## BiAs (R3m, no. 160)
vdW-DF3-opt2 results
E_f: 0.0 eV/atom

## BaTeO3 (R3m, no. 160)
hybrid DFT (HSE06) results
E_f: -1.8 eV/atom

## α-B2O3 (P3121, no. 152)
hybrid DFT (HSE06) results
E_f: -2.5 eV/atom
expt.: formation enthalpy -1273.5 kJ/mol, or -2.6398 eV/atom (hexagonal, 298 K)

## Au4Hg2Pb (R-3m, no. 166)
DFT (r2SCAN) results
E_f: 0.0 eV/atom

## barite-type SrSO4
hybrid DFT (HSE06) results
E_f: -2.3 eV/atom
expt.: formation enthalpy -346.5 kcal/mol (298 K, precipitate)

## Ra2Pt2Hg (Immm, no. 71)
DFT (r2SCAN) results
E_f: -0.6 eV/atom

## CsZrBrCl6 (P-1)
r²SCAN+rVV10 results
E_f: -1.8 eV/atom

## CaZrTaN3 (P3m1)
DFT (r2SCAN) results
E_f: -1.6 eV/atom

## Ni3InN (Pm-3m)
DFT (r2SCAN) results
E_f: -0.1 eV/atom

## KWOF5 (Cm, no. 8)
r²SCAN+rVV10 results
E_f: -3.0 eV/atom

## Cs2ThCl6 (Fm-3m, no. 225)
r²SCAN+rVV10 results
E_f: -2.5 eV/atom
expt.: Cs2ThCl6 (P-3m1): formation enthalpy -2128 kJ/mol (298 K, solution calorimetry in hydrochloric acid)

## RbCa2Sb3O10 (P4/mmm, no. 123)
hybrid DFT (HSE06) results
E_f: -1.8 eV/atom

## Ti2Ta2O (C2/m, no. 12)
DFT (r2SCAN) results
E_f: -1.1 eV/atom

## Sr(BF4)(HF2) (P2, no. 3)
DFT (r2SCAN) results
E_f: -3.2 eV/atom

## BaPb3Cl8 (Pm-3m, no. 221)
r²SCAN+rVV10 results
E_f: -1.8 eV/atom

## Nb2Pt3Se8 (Pbam)
hybrid DFT (HSE06) results
E_f: -0.8 eV/atom